DFT results

Crystal; Space group; System; Functional; Remark; Atomic volume [Å3/atom]; measured
InAl2GaBAs5; Cm; -; DFT-PBEsol; -; 21.6; -
HfGaAl; Pmma; -; PET-MAD-S 1.6 (machine-learned potential); -; 17.2; -
InAl3As2Sb2; #160; at 3 gigapascals; DFT-PBEsol; -; 26.0; -
SrZnWO5; #15; -; DFT-PBEsol; -; 13.5; -
VRuGe; #187; -; DFT-PBEsol; -; 13.8; -
PtAu2; #164; -; DFT-PBEsol; -; 16.3; -
SnSi7; #25; -; DFT (LDA); -; 21.1; -
Eu2Ag6AlGa3; #187; -; DFT-HSE06; -; 20.9; -
Ti4ZnPd; #65; -; OFR2; -; 15.8; -
Ba3PbSbSe2Br; #71; -; DFT-r2SCAN; -; 37.5; -
CaAg5; #191; -; DFT-r2SCAN; -; 20.8; -
Sr2PdPtGe6; #38; -; DFT-HSE06; -; 20.6; -
Ge3STe2; #8; -; WC; -; 24.0; -
brownmillerite Sr2In2O5; #46; (100) in-plane biaxial strain of +2.4%; MACE-MPA-0 (machine-learned potential); -; 16.6; unstrained Sr2In2O5 (Ima2): volume = 15.46 Å³/atom (diffraction)
NaCl-type HfC; -; (111) in-plane biaxial strain of +3%; DFT-r2SCAN; -; 13.1; -
Ca3La3Rh3Pd2Pt; #5; -; DFT-PBEsol; doubtful: it relaxed to a cell whose proportions differ from the given one's by over 8%; 22.5; -